Simulation summary

Compound & Symmetry & Case & Functional & Remark & Result & observed \\
\hline
Y2AlN3 & Immm & +0.8% biaxial strain in the (010) plane & r²SCAN & without LO-TO splitting & highest zone-center phonon 583 cm-1 & - \\
AlN$_{5}$Sc$_{2}$Y$_{2}$ & R3m & uniaxial strain ∥ [1$\bar{1}$00]: -1% & HSE & - & volume 11.9 Å³/atom & - \\
Ag$_{2}$BaRh & R$\bar{3}$m & - & r²SCAN+SOC & - & formation energy -0.06 eV/atom & - \\
FH$_{4}$N & P6$_{3}$mc & - & HSE & - & lattice constant a 4.418 Å; lattice constant c 7.168 Å; density 1.015 g/cm³; mean distance to the nearest neighbour 1.143 Å; shortest distance from N to its first shell of neighbours 1.040 Å; longest distance from N to its first shell of neighbours 1.041 Å & a = 4.439, c = 7.163 Å (wurtzite, X-ray diffraction), density = 1.009 g/cm³ (hexagonal) \\
HfIr$_{2}$Sc$_{2}$ & P$\bar{3}$m1 & uniaxial strain ∥ [11$\bar{2}$0]: +0.75% & PET-MAD-S 1.6 (machine-learned potential) & without LO-TO splitting & highest zone-center phonon 250 cm-1 & - \\
ordered W$_{0.75}$Mo$_{0.25}$ & P4/mmm & - & GGA-PBEsol & - & elastic constant C13 203.8 GPa; elastic constant C33 535.9 GPa; elastic constant C44 139.4 GPa; Poisson's ratio (Hill average) 0.295; longitudinal speed of sound in a polycrystal 5.465 km/s; transverse speed of sound in a polycrystal 2.947 km/s & - \\
IrSeSi & P2$_{1}$/c & - & GGA-PBEsol & - & bulk modulus 162 GPa & - \\
In3AlP2Sb2 & Pmm2 & - & LDA & doubtful: it includes the strain energy of another functional's geometry & formation energy -0.15 eV/atom & - \\
ordered Si$_{0.5}$Sn$_{0.5}$ & C2/c & - & GGA-PBEsol & - & volume 26.5 Å³/atom & - \\
HgSTe$_{3}$Zn$_{3}$ & Cm & - & PET-OMAD-S (machine-learned potential) & - & bulk modulus 50 GPa & - \\
AgO$_{4}$Sr$_{2}$ & I4/mmm & - & HSE & - & lowest optical phonon at the zone centre (negative if imaginary) 85.10 cm⁻¹ & - \\
AsMgPSn & I2$_{1}$2$_{1}$2$_{1}$ & - & GGA-PBEsol & - & transverse speed of sound in a polycrystal 2.444 km/s; elastic Debye temperature 274.4 K & - \\
PRhTi & F$\bar{4}$3m & - & GGA-PBEsol & - & hole mass (harmonic mean over directions) 0.605 m_e; shear modulus (Hill average) 64.21 GPa; Young's modulus (Hill average) 173.0 GPa; elastic constant C11 243.4 GPa; elastic constant C12 161.8 GPa & - \\
beta-strontium bromide & - & - & vdW-DF2 & - & volume 35.9 Å³/atom & SrBr2 (P4/n): volume = 32.08 Å³/atom (diffraction) \\
In6P3AsSb2 & P3m1 & - & PET-OMat-S (machine-learned potential) & without LO-TO splitting & highest zone-center phonon 295 cm-1 & - \\
Ca$_{3}$NbO$_{9}$SrTa & P3m1 & - & AM05 & - & volume 15.0 Å³/atom & - \\